First-principles data

InGaO3 (indium gallium oxide) [#148], -4.5% strain applied along the [11-20] axis; PBE; volume: 11.5 Å³ per atom; vs measured: unstrained InGaO3 (P63/mmc): volume 11.42 Å³/atom (diffraction)
Hf2Si2SeS [#99], +1.5% strain applied along the [001] axis; rev-vdW-DF2; volume: 17.4 Å³ per atom
Pt-Ag-Cu compound PtAgCu4 [#6], (001) plane strained biaxially by +1%; MACE-MPA-0 (machine-learned potential); energy relative to the unstrained cell: 2.055 meV/atom; mean in-plane stress, positive in tension: 2.349 GPa
copper iron diselenide (CuFeSe2) [#166], initial structure: C2/m; PBEsol; formation energy: -0.06 eV per atom
Ni2GeSi [#11]; LDA; density of states at the Fermi level: 0.269 states/eV per atom
Pd-Au-Sn compound PdAuSn8 [#21], -2.25% equibiaxial strain in (001), other strain components zero; PBEsol; computed band gap: 0.00 eV
L12 NbRu3 [Pm-3m]; optB88-vdW; volume: 15.0 Å³ per atom
TaW5CN5 [#156]; PBEsol; density of states within about 0.4 eV of the Fermi level: 0.443 states/eV per atom
CdMg3O4 (cadmium magnesium oxide) [#156]; PBEsol; volume: 12.9 Å³ per atom
In3Ga3P5As [P3m1]; PBE0@PBE; computed smallest direct gap: 1.419 eV
aluminium nitride (AlN); PBE+D3(BJ); volume: 10.4 Å³ per atom; vs measured: volume 10.43 Å³/atom (diffraction)
hafnium(IV) silicate (HfSiO4) [#69]; PBEsol; electron effective mass: 0.78 electron masses
V2Te3 (vanadium telluride) [#148], +2% equibiaxial strain in (0001), other strain components zero; optB86b-vdW; computed band gap: 0.00 eV
TeSiO4 [#65]; SevenNet-0 (machine-learned potential); formation energy: -1.55 eV per atom
InAlSb2 (indium aluminum antimonide) [#156], (0001) plane strained biaxially by +1.2%; HSE06; computed smallest direct gap: 0.680 eV
Ti-Nb-Co compound TiNb3Co8 [#115]; optB88-vdW; magnetic moment: 0.00 μB per atom
rutile TiO2 [P42/mnm], -1% biaxial strain in the (001) plane; PET-OMat-S (machine-learned potential); energy relative to the unstrained cell: 2.245 meV/atom; mean in-plane stress, positive in tension: -3.389 GPa
ZnHg3Te4 (zinc mercury telluride) [#8]; PBEsol; mean distance from the Zn site to its 4 nearest neighbours: 2.675 Å
Sn2GeSiO8 [#10]; PBEsol (remark: without LO-TO splitting); highest zone-center phonon: 837 cm⁻¹
NbSiO4 [#65]; LDA; density of states within about 0.2 eV of the Fermi level: 0.198 states/eV per atom
cobalt monoselenide (CoSe) [#194], P = 1.5 GPa; PBE (remark: without LO-TO splitting); highest zone-center phonon: 228 cm⁻¹
anhydrous lithium hydroxide (LiOH) [#129], +0.75% strain applied along the [100] axis; PBE+D3; energy relative to the unstrained cell: 0.093 meV/atom; uniaxial stress, positive in tension: 0.466 GPa
GaBP2 [P3m1], +1% biaxial strain in the (0001) plane; WC; computed band gap: 0.34 eV
IrCuAl4 [I422]; PBE; volume: 15.4 Å³ per atom
iridium tribromide (IrBr3), sheet; PBEsol (remark: without LO-TO splitting); highest zone-center phonon: 231 cm⁻¹
iron thiophosphate (FePS3) [#12], +2.4% equibiaxial strain in (001), other strain components zero; optB88-vdW (remark: not the ground state); magnetic moment: 0.00 μB per atom
iron monoantimonide (FeSb) [#63], (001) plane strained biaxially by +0.5%; PBEsol; density of states within about 0.4 eV of the Fermi level: 0.839 states/eV per atom; largest spin moment on one atom: 1.470 μB; energy relative to the unstrained cell: 0.563 meV/atom; mean in-plane stress, positive in tension: 1.093 GPa
1T-niobium(IV) selenide [#164]; GFN1-xTB (tight binding); density of states within about 0.2 eV of the Fermi level: 1.207 states/eV per atom; mean Fermi velocity: 2.066 10⁵ m/s; shear modulus (Hill average): 29.12 GPa; Young's modulus (Hill average): 76.94 GPa; elastic constant C11: 98.89 GPa; elastic constant C12: 33.35 GPa
tetragonal PbTiO3 [P4mm], -3.6% biaxial strain in the (110) plane, other dimensions held; HSE06 (remark: doubtful: it includes the strain energy of another functional's geometry); energy relative to the unstrained cell: 7.770 meV/atom
ilmenite-type ZnSnO3 [R-3]; rigid-ion Morse (force field); volume: 11.2 Å³ per atom
InAl2BSb4 [P3m1]; PBE; density: 4.820 g/cm³; mean distance to the nearest neighbour: 2.575 Å; lattice constant a: 4.295 Å; lattice constant c: 14.38 Å; mean distance from the In site to its 4 nearest neighbours: 2.785 Å
MgZnO2 (magnesium zinc oxide) [#115], (001) plane strained biaxially by -1%; PBE+D4; volume: 12.2 Å³ per atom